- copper silver sulfide in #63, +3% biaxial strain in the (001) plane: PBE unit-cell parameter a 4.093 Å, lattice parameter b 7.043 Å, cell length c 8.233 Å, density ρ 5.695 g/cc, avg. NN distance rNN 2.364 Å, d_min(Cu–first shell) 2.332 Å [observed: AgCuS (Cmcm): a = 4.06, b = 6.66, c = 7.99 Å (diffraction, on the paper's own axes); unstrained AgCuS (stromeyerite, Cmcm): density = 6.26 g/cm³]
- cubic trisodium bismuthide: PET-MAD-S 1.6 (machine-learned potential) cell volume per atom 27 Å³ per atom
- tin germanide (SnGe9) in #160: SevenNet-0 (machine-learned potential) (remark: without LO-TO splitting) highest Γ-point phonon frequency 204 cm⁻¹
- GaAl2 intermetallic in #164, -1.5% uniaxial strain along [0001]: r2SCAN cell volume per atom 16 Å³ per atom
- LiBiTi2O6 in R3, -1% biaxial strain in the (0001) plane: SevenNet-0 (machine-learned potential) cell volume per atom 12 Å³ per atom
- Pb2FeTaO6 in Fm-3m, +2% uniaxial strain along [111]: vdW-DF-C09 (remark: not the ground state) maximum local spin moment 3.971 μB [observed: unstrained Pb2FeTaO6 (alloy, R3m): ordered moment = 3.08 μB (for Fe, 10 K, neutron powder diffraction)]
- indium aluminum antimonide (InAlSb2) in #156, -0.75% uniaxial strain along [11-20]: LDA (VWN) (remark: doubtful: the gap is so narrow that the bands may be crossed or inverted) theoretical Eg 0.1 eV
- MoTaTe4 in P-6m2, +1% biaxial strain in the (0001) plane: rev-vdW-DF2 unit-cell parameter a 3.642 Å, cell length c 13.79 Å, density ρ 8.252 g/cc, avg. NN distance rNN 2.774 Å, d_min(Te–first shell) 2.751 Å, maximum distance from Te to its first-shell neighbors 2.797 Å